Calculated properties

MgCdZn4O6 in P2/m, +0.8% biaxial strain in the (001) plane; MACE-MPA-0 (machine-learned potential); mean atomic volume 10.8 Å³ per atom
Ba3WO6 in R-3; r2SCAN; mean atomic volume 18.5 Å³ per atom
TlScTe2 in R-3m; PBEsol; mean atomic volume 30.3 Å³ per atom
LaZn2 in Imma, at 6 GPa; PBEsol; mean atomic volume 19.0 Å³ per atom [measured: LaZn2 (Imma) at ambient pressure: volume = 23.00 Å³/atom (diffraction)]
pyrite-type MgTe2; PET-OMat-S+D3(BJ) (machine-learned potential); mean atomic volume 28.4 Å³ per atom [measured: volume = 28.89 Å³/atom (diffraction)]
Ga-II in I-43d, ε_[111] = +1.6%, uniaxial; PET-OMat-S (machine-learned potential); mean atomic volume 19.0 Å³ per atom [measured: unstrained Ga (Cmcm): volume = 18.68 Å³/atom (257 K, diffraction)]
bcc Sb; PBEsol; mean atomic volume 25.8 Å³ per atom [measured: Sb (R-3m): volume = 29.96 Å³/atom (4 K, diffraction)]
Co3Fe5 in Cmm2, at 12 GPa; PET-OMat-S (machine-learned potential); mean atomic volume 10.2 Å³ per atom
wurtzite MgSe in P63mc; PET-OMAD-S (machine-learned potential); mean atomic volume 26.1 Å³ per atom
Pb2TiMnO6 in P4/mmm, ε_[110] = -0.8%, uniaxial; CHGNet 0.3.0 (machine-learned potential); mean atomic volume 12.2 Å³ per atom
TaMoNbWN4 in Pmm2; CHGNet 0.3.0 (machine-learned potential); mean atomic volume 10.6 Å³ per atom
Ge3SiO8 in Cmmm, biaxial ε∥ = +1%, (100) plane; PBE; mean atomic volume 9.5 Å³ per atom
VO2 in Fd-3m; CHGNet 0.3.0 (machine-learned potential); mean atomic volume 12.3 Å³ per atom [measured: VO2 (P21/c): volume = 9.79 Å³/atom (diffraction)]
MnSe in P63/mmc, at 16 GPa; revPBE (remark: not the ground state); mean atomic volume 14.3 Å³ per atom [measured: MnSe (P63mc) at ambient pressure: volume = 24.70 Å³/atom (diffraction)]
Ti2NiCu in P21/m, ε_[001] = +0.75%, uniaxial; MACE-MPA-0 (machine-learned potential); mean atomic volume 14.1 Å³ per atom
HfO2 in P6422, at 1 GPa; PBE (remark: doubtful: the cell's symmetry or starting geometry may have kept it from a lower structure); mean atomic volume 24.5 Å³ per atom [measured: HfO2 (P21/c) at ambient pressure: volume = 11.53 Å³/atom (diffraction)]
LaMn2Li3 in P6/mmm; PBEsol (remark: not the ground state); mean atomic volume 18.7 Å³ per atom
Mn3CuAu2Sn2 in Amm2, ε_[100] = +1%, uniaxial; PET-OMat-S (machine-learned potential); mean atomic volume 17.1 Å³ per atom
TaN in P63/mmc, -1.5% biaxial strain in the (11-20) plane; SevenNet-l3i5 (machine-learned potential); mean atomic volume 10.6 Å³ per atom [measured: unstrained TaN (P63/mmc): volume = 9.89 Å³/atom (diffraction)]
Al2YLuO6 in Pm; MACE-MPA-0 (machine-learned potential); mean atomic volume 11.7 Å³ per atom
Al4P2AsBi in Pmm2, at 1.5 GPa; GFN1-xTB (tight binding); mean atomic volume 24.1 Å³ per atom
ZnSiN2 in R3m; r2SCAN; mean atomic volume 10.5 Å³ per atom
In2Sc5N7 in I-4m2; MACE-MPA-0 (machine-learned potential); mean atomic volume 15.1 Å³ per atom
Ruddlesden-Popper Sr2TiO4 in I4/mmm, at 10 GPa; PET-OMAD-S (machine-learned potential); mean atomic volume 12.5 Å³ per atom [measured: Sr2TiO4 (I4/mmm) at ambient pressure: volume = 13.58 Å³/atom (diffraction)]
LuTiSi in P4/nmm; MACE-MPA-0 (machine-learned potential); mean atomic volume 19.3 Å³ per atom
MgZnO2 in Pmmn, ε_[001] = +1.2%, uniaxial; PBE; mean atomic volume 10.0 Å³ per atom
KMgBi in P4/nmm; r2SCAN; mean atomic volume 33.6 Å³ per atom
ScPb2SbO6 in P4/mmm; PBE; mean atomic volume 13.8 Å³ per atom
L12 FePd3 in Pm-3m; PBEsol; mean atomic volume 14.0 Å³ per atom
monoclinic Y2O3 in C2/m; PBE; mean atomic volume 14.0 Å³ per atom [measured: Y2O3 (Ia-3): volume = 15.07 Å³/atom (298 K, diffraction)]
LiPd2Cd in Fm-3m; r2SCAN; mean atomic volume 15.5 Å³ per atom
Ir2Al9 in P21/c, ε_[001] = -1.2%, uniaxial; PET-OMat-S (machine-learned potential); mean atomic volume 16.4 Å³ per atom [measured: unstrained Ir2Al9 (P21/c): volume = 16.23 Å³/atom (diffraction)]